DFT results

With HSE06, we obtain for Li<sub>2</sub>SiF<sub>6</sub> (lithium fluorosilicate) (space group R3) a calculated smallest direct gap of 10.86 eV, a volumetric mass density of 2.80 g/cc and a decomposition energy (negative if stable) of 29 meV/atom. Experiment gives Li2SiF6 (hexagonal, P321) a density of 2.8 g/cm³.

Calculations on BrCl<sub>5</sub>Sr<sub>3</sub> (space group P3m1) with HSE06 yield a calculated smallest direct gap of 6.57 eV, a volumetric mass density of 3.24 g/cc and a decomposition energy (negative if stable) of 9 meV/atom.

With HSE06, we obtain for β-TeI (space group C2/m) a calculated smallest direct gap of 1.40 eV. In the lab, TeI (P-1) shows a band gap of 1.1 eV (300 K, thermal activation).

With HSE06, we obtain for ordered ZrI<sub>1.5</sub>Cl<sub>0.5</sub> (space group P2<sub>1</sub>/m) a calculated smallest direct gap of 0.58 eV.

With HSE06, we obtain for BiBr<sub>6</sub>Cs<sub>2</sub>Ga (space group Fm-3m) a calculated smallest direct gap of 1.06 eV.

With HSE06, we obtain for Br<sub>6</sub>Ca<sub>2</sub>Sr (space group Pbcn) a calculated smallest direct gap of 5.66 eV.

With r²SCAN+rVV10, we obtain for BaSnF4 (space group P4/nmm) a calculated smallest direct gap of 3.93 eV.

With r²SCAN+U+rVV10, we obtain for Br<sub>4</sub>MnW (space group C2) a calculated smallest direct gap of 2.86 eV.